RbBe2BO3F2 [R32], -3% uniaxial strain along [0001], other dimensions held by PBEsol -> me* 0.54 m₀
WTi2VO8 [Pmmm], -1% uniaxial strain along [100] by PBE -> total magnetic moment per atom 0.16 μB/atom
rock salt HgTe [Fm-3m] by LDA (remark: doubtful) -> energy relative to wurtzite -104.5 meV/atom
YAgGe [P-62m], -3% uniaxial strain along [11-20] by PBE (remark: doubtful: the k-mesh, or the interpolation on it, may be too coarse) -> near-Fermi-level density of states (DOS, window half-width ≈ 0.2 eV) 0.141 states/eV per atom
TiTa2WAl8 [Imm2] by r2SCAN+rVV10 -> near-Fermi-level density of states (DOS, window half-width ≈ 0.4 eV) 0.470 states/eV per atom
Li3VF6 [R-3] by PBE -> V/N 10.9 A^3/atom [experiment: Li3VF6 (C2/c): volume = 10.46 Å³/atom (diffraction)]
Nb2AsP [Imm2], +1.5% uniaxial strain along [001] by r²SCAN (remark: doubtful) -> near-Fermi-level density of states (DOS, window half-width ≈ 0.2 eV) 0.162 states/eV per atom
CuMo [Cmmm], on the lattice of TiMo by PBE -> mean nearest-neighbor separation 2.674 Å, average of the 14 shortest interatomic distances from the Cu site 2.932 Å
V2SbAsS6 [Cm], on the lattice of V2PAsS6 by PBE+D3(BJ) -> near-Fermi-level density of states (DOS, window half-width ≈ 0.2 eV) 0.509 states/eV per atom, spin polarization P close to the Fermi level 97.80 %, maximum site-projected spin moment 1.756 Bohr magnetons
PbSnO3 [R32] by PBE -> static relative permittivity 24.5 [experiment: PbSnO3 (phase not stated): static permittivity = 12 (ceramic, 293 K, at 1 MHz)]
GeSnO3 [Amm2], at 5 GPa by AM05 -> V/N 13.2 A^3/atom
Hf2Si3C5 [P3m1], +3% biaxial strain in the (11-20) plane, other dimensions held by PBEsol (remark: doubtful) -> static relative permittivity 16.6
Hf2WTiO8 [Cmm2], -3.6% uniaxial strain along [001] by PBEsol -> total magnetic moment per atom 0.14 μB/atom
KZn2BO3Cl2 [R32], +1.6% biaxial strain in the (0001) plane by r²SCAN -> calculated electronic band gap 4.38 eV [experiment: unstrained KZn2BO3Cl2 (R32): optical gap = 6.39 eV (UV absorption)]
MgVAsO6 [Cm] by r²SCAN (remark: doubtful) -> me* 2.97 m₀
W4S3Se5 [Cm], +3% uniaxial strain along [010] by PBE+D3(BJ) -> d_max from Se to its first coordination shell 2.548 Å, mean ε_trans -0.530 %
Mg2SnSiN4 [I-4] by PET-OMat-S+D3(BJ) (machine-learned potential) -> bulk modulus B 149 GPa
GeO2 [Ima2] by PBE (remark: doubtful) -> direction-averaged hole mass mh (harmonic mean) 4.669 m₀
Bi2TlAlO6 [P4/mmm] by LAK (remark: doubtful) -> near-Fermi-level density of states (DOS, window half-width ≈ 0.2 eV) 0.088 states/eV per atom
Al2TeSe [R3m], on the lattice of Ga2TeSe by PBE+D3(BJ) -> mean nearest-neighbor separation 2.552 Å, average of the 4 shortest interatomic distances from the Al site 2.568 Å
Sc2GaN3 [P-3m1], on the lattice of Sc2AlN3 by PW91 -> calculated lowest direct band-gap energy E_dir 1.919 eV
cubic LaAlO3 [Pm-3m] by HSE06 -> calculated electronic band gap 4.95 eV [experiment: LaAlO3 (amorphous): band gap = 5.6 eV]
YAl4N5 [R-3m], +2% biaxial strain in the (10-10) plane by r²SCAN -> calculated lowest direct band-gap energy E_dir 1.652 eV
tetragonal MoGe2, at 3 GPa by PET-OMAD-S (machine-learned potential) -> V/N 14.6 A^3/atom [experiment: MoGe2 (Pnma) at ambient pressure: volume = 15.65 Å³/atom (diffraction)]
Co2NiIn3 [P-3m1] by PET-OMat-S (machine-learned potential) -> V/N 15.4 A^3/atom
B4P2AsSb [Pmm2] by r²SCAN -> direction-averaged hole mass mh (harmonic mean) 0.254 m₀
Cd6Se5Te [R3], +1% uniaxial strain along [0001] by LDA -> energy difference ΔE with respect to the unstrained lattice 0.481 meV/atom, uniaxial tensile stress (negative in compression) 0.629 GPa
Hf3TaSi8 [C222] by PBE -> near-Fermi-level density of states (DOS, window half-width ≈ 0.4 eV) 0.252 states/eV per atom
TiCrN2 [P3m1], -1.5% uniaxial strain along [0001] by PBE -> total magnetic moment per atom 0.54 μB/atom
MgO [Fm-3m], -1.5% biaxial strain in the (111) plane by PBEsol -> calculated electronic band gap 4.83 eV [experiment: unstrained MgO (Fm-3m): band gap = 7.7 eV (direct, optical)]
HfV [Pm-3m] by PBE (remark: not the ground state) -> total magnetic moment per atom 1.18 μB/atom
BiVO4 [P-4m2], on the lattice of BiTaO4 by r²SCAN -> near-Fermi-level density of states (DOS, window half-width ≈ 0.2 eV) 0.346 states/eV per atom, maximum site-projected spin moment 0.918 Bohr magnetons